Calculated properties

When SnHfSi$_{2}$O$_{8}$ (space group I-4m2) is calculated with DFT (PBEsol), the V/N is 10.7 Å3/atom. We ran DFT (PBE) on Ni$_{2}$Cu$_{3}$Rh$_{3}$ (space group R-3m) and found that its V/N is 12.9 Å3/atom. When Ta$_{3}$ZrC$_{4}$ (space group C2/m) (-0.5% equibiaxial strain in (001)) is calculated with DFT (r2SCAN), the V/N is 11.5 Å3/atom. When Ni2AlAs (space group Pmn21) (-0.8% biaxial strain in the (001) plane) is calculated with PET-OMAD-S (machine-learned potential), the V/N is 13.0 Å3/atom. We ran DFT (PBEsol) on Ni$_{3}$Nb (space group Pm-3m) (7.5 GPa) and found that its V/N is 11.6 Å3/atom. In experiments on Ni3Nb (Pmmn) at ambient pressure, the volume is 12.44 Å³/atom (diffraction). When PbSi$_{3}$C$_{2}$Ge$_{2}$ (space group Cmm2) (5 GPa) is calculated with DFT (r2SCAN), the V/N is 16.1 Å3/atom. When V$_{3}$WN$_{4}$ (space group P-3m1) is calculated with DFT (PBEsol), the V/N is 8.8 Å3/atom. When Ge$_{5}$Si (space group P2/m) is calculated with DFT (PBEsol), the V/N is 22.4 Å3/atom.